compound, experiment, functional, result
tetragonal Ni3P, volume = 10.98 Å³/atom (diffraction), r2SCAN, atomic volume 11 A^3/atom
scheelite LiYF4, bulk modulus = 81 GPa (Voigt average of ultrasonic elastic constants), vdW-DF2, bulk modulus 79 GPa